- Sn2SSe (Pmn21), -2% biaxial strain in the (010) plane: LDA theoretical smallest valence-to-conduction band gap at the same k-point 0.616 eV
- orthorhombic ordered Sn<sub>0.5</sub>Si<sub>0.5</sub>O<sub>2</sub> (Cmmm): HSE06 theoretical smallest valence-to-conduction band gap at the same k-point 4.303 eV
- rhombohedral ordered Sc<sub>0.8</sub>Al<sub>0.2</sub>N (R-3m), ε<sub>biax</sub> = +2% in the (0001) plane: PW91 theoretical smallest valence-to-conduction band gap at the same k-point 1.378 eV
- CuGaSiO4 (Cc), -0.5% biaxial strain in the (001) plane: HSE06 theoretical smallest valence-to-conduction band gap at the same k-point 2.265 eV
- Y3SiF5 (P-62m): HSE06@PBE theoretical smallest valence-to-conduction band gap at the same k-point 1.229 eV
- MgCdSn2O4 (Amm2): HSE06 theoretical smallest valence-to-conduction band gap at the same k-point 1.453 eV
- orthorhombic ordered Ga<sub>0.5</sub>Al<sub>0.5</sub>N (Pmn2<sub>1</sub>), ε<sub>biax</sub> = +0.8% in the (001) plane: LDA theoretical smallest valence-to-conduction band gap at the same k-point 2.807 eV
- rhombohedral PbMgI<sub>4</sub> (R-3m): HSE06@PBE theoretical smallest valence-to-conduction band gap at the same k-point 2.675 eV
- trigonal ordered W<sub>0.5</sub>Mo<sub>0.5</sub>SSe (P3m1), ε<sub>biax</sub> = -0.75% in the (0001) plane: vdW-DF-C09 theoretical smallest valence-to-conduction band gap at the same k-point 1.572 eV; vs experiment: W0.5Mo0.5SSe (alloy, P63/mmc): optical gap 1.74 eV (nanostructure, UV-Vis absorbance)
- cubic ordered K<sub>1.5</sub>Li<sub>0.5</sub>O (Pn-3m), at 4 GPa: WC theoretical smallest valence-to-conduction band gap at the same k-point 1.831 eV
- tetragonal BaSnF4, +2% uniaxial strain along [110]: HSE06@PBE theoretical smallest valence-to-conduction band gap at the same k-point 4.303 eV
- Ba3ZrHf2O9 (P4/mmm): PBEsol theoretical smallest valence-to-conduction band gap at the same k-point 3.438 eV
- Cs2SnBr2I4 (Imm2), +1.6% uniaxial strain along [001]: LDA theoretical smallest valence-to-conduction band gap at the same k-point 0.341 eV; vs experiment: Cs2SnBr2I4 (alloy, Fm-3m): optical gap 1.4 eV (film, UV-vis-NIR absorption edge)
- 2H-WSe<sub>2</sub> (P6<sub>3</sub>/mmc), +3% [1-100]/[0001] shear strain: PBE theoretical smallest valence-to-conduction band gap at the same k-point 1.555 eV; vs experiment: unstrained WSe2 (P63/mmc): smallest direct gap 1.62 eV (spectroscopic ellipsometry)
- monoclinic YScAlInN<sub>4</sub> (Cm), uniaxial [001] strain of -2.4%: PBE theoretical smallest valence-to-conduction band gap at the same k-point 1.652 eV
- rhombohedral SrAl<sub>2</sub>HfO<sub>6</sub> (R32): LDA theoretical smallest valence-to-conduction band gap at the same k-point 3.753 eV
- LiBiCl<sub>4</sub>, two-dimensional crystal: PBEsol theoretical smallest valence-to-conduction band gap at the same k-point 3.078 eV
- half-Heusler HfCoBi: GW (G₀W₀@PBE) (remark: doubtful: the step to a band edge, which was taken from another method's bands, may not hold here) theoretical smallest valence-to-conduction band gap at the same k-point 1.607 eV
- Nb2O5 (Cm): HSE06@PBE theoretical smallest valence-to-conduction band gap at the same k-point 4.642 eV; vs experiment: Nb2O5 (orthorhombic, Pbam): band gap 3.5 eV
- ScHf2TaO8 (I-4): LDA theoretical smallest valence-to-conduction band gap at the same k-point 3.824 eV
- CdHgMg2Se4 (Pmm2), +4.5% shear strain between [010] and [100]: PBE theoretical smallest valence-to-conduction band gap at the same k-point 0.874 eV
- MgO, uniaxial [110] strain of -1.5%: GW (G₀W₀@PBE) theoretical smallest valence-to-conduction band gap at the same k-point 6.957 eV; vs experiment: unstrained MgO (rock salt, Fm-3m): band gap 7.7 eV
- monoclinic Ba<sub>3</sub>CdF<sub>8</sub> (Pm), uniaxial [100] strain of +2.4%, laterally clamped: HSE06@PBE theoretical smallest valence-to-conduction band gap at the same k-point 6.938 eV
- monoclinic ordered Sn<sub>0.75</sub>Si<sub>0.25</sub>O<sub>2</sub> (P2/m): PBE0@PBE theoretical smallest valence-to-conduction band gap at the same k-point 4.013 eV